{"formula": "orthorhombic GaInCdO4", "sg": "Imma, orthorhombic", "xc": "r2SCAN", "volume [A^3/atom]": 13}
{"formula": "hexagonal LaH3O3", "sg": "P63/m, hexagonal", "xc": "MACE-MPA-0 (machine-learned potential)", "volume [A^3/atom]": 10}
{"formula": "orthorhombic MoWTe4", "sg": "Pmn21, orthorhombic", "xc": "PBE+D3(BJ)", "volume [A^3/atom]": 24}
{"formula": "monoclinic ZrO2", "sg": "P21/c", "xc": "PBEsol", "volume [A^3/atom]": 12, "expt.": "volume = 11.72 Å³/atom (diffraction)"}